Computed values

- tetragonal nitrogen in P4₂/mnm: DFT-LDA energy relative to the P63/mmc structure -15.49 meV/atom
- tetragonal Au₂AgSn in P4/mmm: HSE12s (remark: without LO-TO splitting) highest zone-center phonon frequency 134 cm⁻¹
- orthorhombic carbon dioxide in Pbcn, external pressure of 1 GPa: GLLB-SC mean electron effective mass 0.77 electron masses
- BaSr3O8 in Fmmm: PET-OMAD-S (machine-learned potential) volume 15.6 Å³ per atom
- monoclinic ruthenium tetroxide in C2/c, (001)-plane biaxial strain: +2%, cell clamped out of plane: DFT-LDA energy relative to the unstrained cell 1.790 meV/atom, mean in-plane stress, positive in tension 1.003 GPa
- trigonal Ba₂SrAl₂SnO₉ in P3̄m1, (0001)-plane biaxial strain: +2.25%: SCAN (remark: doubtful: the average over energy may be far from the value at the Fermi level itself, and can even change the other way) density of states within about 0.4 eV of the Fermi level 0.680 states/eV per atom
- monoclinic Cd₃Be₂STe₄ in Cm, sheared by +1.5% between the [010] and [100] axes: r2SCAN meta-GGA energy relative to the unstrained cell 0.319 meV/atom, shear stress 0.247 GPa
- triclinic C₁₈H₁₀Cl₂O₂S₂ in P1̄, external pressure of 4 GPa: HSE06+D3 computed band gap 1.86 eV [measured: C18H10Cl2O2S2 (P-1) at ambient pressure: optical gap 2.08 eV (295 K, optical spectroscopy)]
- orthorhombic GeSi₄C₇ in Amm2: r2SCAN+rVV10 volume 13.7 Å³ per atom
- orthorhombic ZrSc₂Pt₃Zn₃ in Amm2: r2SCAN+D3(BJ) density of states within about 0.2 eV of the Fermi level 0.703 states/eV per atom
- MnAgCuAl in F-43m: r2SCAN meta-GGA volume 14.7 Å³ per atom
- BiCrF6 in R-3: WC (remark: doubtful: it relaxed to a cell whose proportions differ from the given one's by over 8%) formation energy -2.57 eV per atom